Relaxed structures from a DFT study of interstitial Fe in InN (P63mc)

They can include metastable forms, forms that only their symmetry keeps from distorting, and reference structures, such as a clean host or a free molecule. Many lattices were held, and may come from another functional.

A supercell with the defect (1 Fe, 36 In and 36 N atoms, charge +2, net moment 4 μB), relaxed in r2SCAN:
73
Lattice="10.6553 0 0 5.3277 9.2278 0 0 0 11.4581" pbc="T T T"
Fe 1.775 3.076 1.744
N 3.442 2.109 2.133
N 7.1 2.053 2.147
N 10.759 2.109 2.133
N 12.427 5 2.133
N 5.365 5.147 2.133
N 8.836 5.147 2.133
N 7.1 8.153 2.133
N 10.647 8.197 2.147
N 14.208 8.197 2.147
In 5.322 1.024 2.825
In 8.877 1.023 2.825
In 12.427 7.173 2.825
In 7.1 4.098 2.855
In 5.323 7.175 2.855
In 8.876 7.175 2.855
In 1.773 0.813 3.035
In 3.729 4.203 3.034
In 10.47 4.204 3.035
N 5.32 1.035 4.984
N 8.895 1.035 4.984
N 7.107 4.108 5.017
N 5.334 7.179 5.017
N 8.88 7.179 5.017
N 12.435 7.167 4.984
N 1.78 1.006 5.129
N 3.575 4.116 5.129
N 10.64 4.116 5.129
In 7.107 2.055 5.693
In 10.659 8.206 5.693
In 14.211 8.206 5.693
In 3.575 2.044 5.758
In 10.64 2.044 5.758
In 5.371 5.154 5.775
In 8.843 5.154 5.775
In 12.435 5.152 5.758
In 7.107 8.16 5.775
N 3.557 2.043 7.912
N 7.1 2.05 7.861
N 10.643 2.043 7.912
N 5.341 5.134 7.917
N 8.859 5.133 7.917
N 12.428 5.134 7.912
N 7.1 8.18 7.917
N 10.65 8.198 7.861
N 14.206 8.199 7.861
In 1.772 1.008 8.547
In 3.56 4.105 8.547
In 10.639 4.105 8.547
In 5.343 1.012 8.556
In 8.857 1.012 8.556
In 7.099 4.087 8.593
In 5.314 7.18 8.593
In 8.885 7.18 8.593
In 12.427 7.196 8.556
N 1.779 1.011 10.72
N 5.354 1.016 10.738
N 8.861 1.016 10.738
N 3.57 4.113 10.721
N 10.644 4.113 10.72
N 12.435 7.206 10.738
N 7.107 4.102 10.76
N 5.329 7.182 10.76
N 8.886 7.182 10.76
In 3.583 2.039 11.302
In 10.632 2.039 11.302
In 12.435 5.162 11.302
In 7.107 2.062 11.431
In 5.334 5.132 11.416
In 8.881 5.132 11.416
In 7.107 8.203 11.416
In 10.652 8.202 11.431
In 14.218 8.203 11.431

A supercell with the defect (1 Fe, 96 In and 96 N atoms, charge +2, net moment 4 μB), relaxed in r2SCAN:
193
Lattice="14.2071 0 0 7.1036 12.3037 0 0 0 17.1871" pbc="T T T"
Fe 1.774 3.074 1.762
N 3.44 2.115 2.137
N 14.316 2.114 2.137
N 15.983 4.997 2.137
N 8.878 5.135 2.143
N 5.385 5.16 2.139
N 12.372 5.161 2.139
N 7.111 8.197 2.143
N 10.646 8.197 2.143
N 8.88 11.209 2.139
N 15.983 11.278 2.149
N 7.087 2.056 2.151
N 10.67 2.056 2.151
N 14.209 8.185 2.151
N 17.755 8.185 2.151
N 12.418 11.288 2.151
N 19.547 11.288 2.151
In 5.321 1.027 2.833
In 8.879 1.021 2.841
In 12.435 1.027 2.834
In 15.982 7.17 2.833
In 14.21 10.254 2.841
In 17.755 10.254 2.841
In 7.139 4.103 2.855
In 10.618 4.103 2.856
In 5.347 7.207 2.856
In 8.878 7.177 2.853
In 12.41 7.208 2.856
In 7.086 10.219 2.856
In 10.672 10.219 2.856
In 1.775 0.797 3.037
In 3.747 4.214 3.036
In 14.009 4.214 3.036
N 5.31 1.037 4.996
N 8.88 1.029 5.009
N 12.45 1.037 4.996
N 7.103 4.104 5.023
N 10.658 4.104 5.023
N 5.329 7.176 5.024
N 8.88 7.178 5.023
N 12.431 7.177 5.024
N 15.984 7.157 4.996
N 7.107 10.255 5.023
N 10.654 10.254 5.024
N 14.206 10.253 5.009
N 17.762 10.253 5.009
N 1.777 1.001 5.131
N 3.574 4.115 5.131
N 14.186 4.115 5.131
In 7.104 2.05 5.711
In 10.657 2.05 5.711
In 8.88 5.13 5.726
In 7.106 8.203 5.726
In 10.654 8.203 5.726
In 14.21 8.205 5.711
In 17.758 8.204 5.711
In 12.433 11.281 5.711
In 15.984 11.28 5.705
In 19.535 11.281 5.711
In 3.567 2.043 5.777
In 14.194 2.044 5.777
In 15.984 5.145 5.777
In 5.375 5.154 5.789
In 12.386 5.155 5.789
In 8.88 11.226 5.789
N 3.553 2.049 7.927
N 7.1 2.048 7.878
N 10.657 2.048 7.878
N 14.204 2.049 7.927
N 5.335 5.131 7.935
N 8.878 5.126 7.891
N 12.421 5.131 7.936
N 15.982 5.129 7.927
N 7.103 8.202 7.891
N 10.654 8.202 7.891
N 14.209 8.201 7.879
N 17.755 8.201 7.878
N 8.879 11.267 7.936
N 12.431 11.281 7.878
N 15.982 11.278 7.873
N 19.534 11.281 7.878
In 1.775 1.019 8.609
In 5.337 1.018 8.597
In 8.878 1.021 8.571
In 12.419 1.019 8.597
In 3.555 4.103 8.609
In 7.114 4.092 8.596
In 10.642 4.092 8.596
In 14.201 4.104 8.609
In 5.325 7.191 8.596
In 8.878 7.177 8.589
In 12.432 7.191 8.596
In 15.982 7.189 8.597
In 7.089 10.246 8.596
In 10.668 10.247 8.596
In 14.209 10.255 8.572
In 17.755 10.254 8.571
N 8.88 1.024 10.742
N 14.21 10.255 10.743
N 17.758 10.255 10.743
N 1.777 1.024 10.775
N 5.335 1.023 10.763
N 12.426 1.023 10.763
N 3.554 4.103 10.775
N 7.11 4.098 10.76
N 10.651 4.098 10.76
N 14.206 4.103 10.775
N 5.328 7.185 10.76
N 8.88 7.178 10.757
N 12.433 7.185 10.76
N 15.984 7.185 10.763
N 7.098 10.251 10.76
N 10.663 10.251 10.76
In 3.559 2.048 11.444
In 7.112 2.049 11.444
In 10.649 2.05 11.444
In 14.201 2.048 11.444
In 5.339 5.133 11.435
In 8.88 5.13 11.449
In 12.422 5.133 11.435
In 15.984 5.135 11.444
In 7.106 8.202 11.449
In 10.654 8.202 11.449
In 14.206 8.211 11.444
In 17.762 8.211 11.444
In 8.88 11.268 11.435
In 12.438 11.274 11.444
In 15.984 11.28 11.437
In 19.53 11.274 11.444
N 3.559 2.045 13.623
N 14.198 2.045 13.623
N 7.109 2.051 13.617
N 10.648 2.051 13.617
N 5.34 5.134 13.606
N 8.879 5.127 13.619
N 12.417 5.134 13.606
N 15.982 5.135 13.623
N 7.104 8.201 13.619
N 10.653 8.201 13.619
N 14.202 8.207 13.617
N 17.762 8.207 13.617
N 8.879 11.262 13.606
N 12.433 11.271 13.617
N 15.982 11.277 13.613
N 19.532 11.271 13.617
In 1.775 1.008 14.256
In 5.343 1.015 14.281
In 8.879 1.021 14.303
In 12.415 1.015 14.281
In 3.566 4.109 14.256
In 7.107 4.101 14.297
In 10.651 4.101 14.298
In 14.192 4.109 14.256
In 5.329 7.179 14.298
In 8.879 7.176 14.3
In 12.428 7.179 14.298
In 15.982 7.195 14.281
In 7.102 10.248 14.298
In 10.656 10.248 14.298
In 14.209 10.254 14.303
In 17.755 10.254 14.303
N 1.777 1.004 16.441
N 3.572 4.113 16.441
N 14.189 4.113 16.441
N 5.35 1.013 16.47
N 8.881 1.025 16.481
N 12.411 1.014 16.47
N 7.107 4.102 16.475
N 10.654 4.102 16.475
N 5.33 7.18 16.475
N 8.88 7.178 16.475
N 12.431 7.18 16.475
N 15.984 7.202 16.471
N 7.104 10.252 16.475
N 10.658 10.252 16.475
N 14.21 10.255 16.481
N 17.759 10.254 16.481
In 3.578 2.037 17.03
In 14.183 2.037 17.029
In 15.984 5.156 17.03
In 5.339 5.133 17.146
In 12.422 5.134 17.146
In 8.881 11.267 17.146
In 7.114 2.058 17.159
In 10.646 2.058 17.159
In 8.88 5.132 17.155
In 7.109 8.201 17.155
In 10.652 8.201 17.155
In 14.197 8.209 17.159
In 17.771 8.208 17.159
In 12.432 11.267 17.159
In 15.984 11.279 17.162
In 19.537 11.267 17.159

A supercell with the defect (1 Fe, 36 In and 36 N atoms, charge +2, net moment 4 μB), relaxed in HSE06 with r2SCAN's correction to the forces for the k-mesh:
73
Lattice="10.6243 0 0 5.3121 9.2009 0 0 0 11.4247" pbc="T T T"
Fe 1.77 3.067 1.692
N 7.079 2.047 2.143
N 3.441 2.097 2.124
N 10.718 2.098 2.124
N 12.391 4.998 2.125
N 5.347 5.131 2.133
N 8.811 5.131 2.133
N 7.079 8.131 2.133
N 10.616 8.173 2.143
N 14.167 8.173 2.143
In 5.308 1.02 2.82
In 8.851 1.02 2.82
In 7.079 4.087 2.85
In 5.308 7.153 2.85
In 8.849 7.153 2.85
In 12.391 7.153 2.82
In 1.767 0.818 3.018
In 3.711 4.187 3.018
In 10.447 4.188 3.018
N 5.304 1.032 4.973
N 8.869 1.032 4.973
N 7.087 4.096 5.006
N 12.399 7.146 4.973
N 5.32 7.157 5.006
N 8.854 7.157 5.005
N 1.775 1.005 5.107
N 3.563 4.103 5.107
N 10.611 4.102 5.106
In 3.563 2.039 5.741
In 7.087 2.049 5.676
In 10.611 2.039 5.741
In 12.399 5.135 5.741
In 10.627 8.182 5.676
In 14.17 8.182 5.676
In 5.353 5.136 5.757
In 8.821 5.136 5.756
In 7.087 8.14 5.757
N 7.08 2.045 7.838
N 10.618 8.174 7.838
N 14.166 8.174 7.838
N 3.546 2.037 7.892
N 10.613 2.037 7.891
N 5.323 5.117 7.895
N 8.836 5.117 7.895
N 12.392 5.118 7.891
N 7.08 8.16 7.895
In 1.767 1.007 8.529
In 5.329 1.008 8.525
In 8.83 1.008 8.525
In 3.549 4.093 8.529
In 10.609 4.093 8.529
In 12.391 7.177 8.525
In 7.079 4.076 8.568
In 5.3 7.159 8.568
In 8.859 7.158 8.568
N 1.774 1.015 10.702
N 5.345 1.008 10.701
N 8.827 1.008 10.701
N 3.553 4.097 10.702
N 7.086 4.09 10.73
N 10.619 4.098 10.702
N 5.313 7.161 10.73
N 8.859 7.161 10.73
N 12.398 7.194 10.701
In 3.589 2.023 11.264
In 10.583 2.023 11.264
In 12.398 5.167 11.264
In 7.086 2.057 11.399
In 5.318 5.117 11.389
In 8.854 5.117 11.388
In 7.086 8.179 11.388
In 10.62 8.178 11.399
In 14.176 8.178 11.399

A supercell with the defect (1 Fe, 36 In and 36 N atoms, charge +2, net moment 4 μB), relaxed in PBEsol with r2SCAN's correction to the forces for the k-mesh:
73
Lattice="10.6145 0 0 5.3072 9.1924 0 0 0 11.4318" pbc="T T T"
Fe 12.381 3.064 1.746
N 7.073 2.046 2.14
N 3.421 2.106 2.128
N 10.722 2.103 2.128
N 12.381 4.972 2.128
N 5.343 5.127 2.125
N 8.803 5.127 2.125
N 7.073 8.123 2.125
N 10.606 8.165 2.141
N 14.154 8.165 2.14
In 5.302 1.019 2.82
In 8.843 1.019 2.82
In 12.379 7.144 2.82
In 7.073 4.082 2.851
In 5.303 7.148 2.851
In 8.842 7.147 2.851
In 1.766 0.813 3.029
In 3.712 4.185 3.028
In 10.432 4.186 3.03
N 5.301 1.031 4.972
N 8.859 1.031 4.972
N 7.08 4.091 5.005
N 12.387 7.141 4.972
N 5.313 7.153 5.004
N 8.848 7.152 5.005
N 1.773 1.002 5.118
N 3.562 4.1 5.117
N 10.599 4.1 5.118
In 3.562 2.036 5.744
In 7.08 2.047 5.683
In 10.599 2.036 5.744
In 12.388 5.134 5.744
In 10.619 8.176 5.683
In 14.156 8.175 5.683
In 5.351 5.135 5.76
In 8.809 5.135 5.761
In 7.08 8.129 5.76
N 7.072 2.041 7.845
N 10.61 8.167 7.844
N 14.15 8.167 7.845
N 3.544 2.034 7.89
N 10.601 2.034 7.89
N 5.322 5.115 7.896
N 8.824 5.114 7.896
N 12.38 5.114 7.89
N 7.073 8.147 7.896
In 1.765 1.004 8.523
In 5.32 1.008 8.542
In 8.824 1.009 8.542
In 3.547 4.09 8.524
In 10.598 4.089 8.523
In 12.379 7.166 8.542
In 7.072 4.072 8.575
In 5.294 7.153 8.575
In 8.851 7.152 8.575
N 1.773 1.003 10.687
N 5.328 1.015 10.718
N 8.832 1.015 10.717
N 3.562 4.1 10.688
N 7.081 4.086 10.733
N 10.599 4.099 10.687
N 5.309 7.155 10.733
N 8.852 7.154 10.733
N 12.387 7.172 10.718
In 3.558 2.038 11.28
In 10.601 2.037 11.28
In 12.388 5.129 11.279
In 7.08 2.055 11.406
In 5.314 5.113 11.39
In 8.847 5.113 11.39
In 7.08 8.172 11.39
In 10.611 8.171 11.406
In 14.163 8.171 11.406
